First-principles data

## Ca2CuO3 in Immm, +2% biaxial strain in the (100) plane
r²SCAN results
cell volume per atom: 13 Å³/atom
experiment: unstrained Ca2CuO3 (Immm): volume 12.56 Å³/atom (diffraction)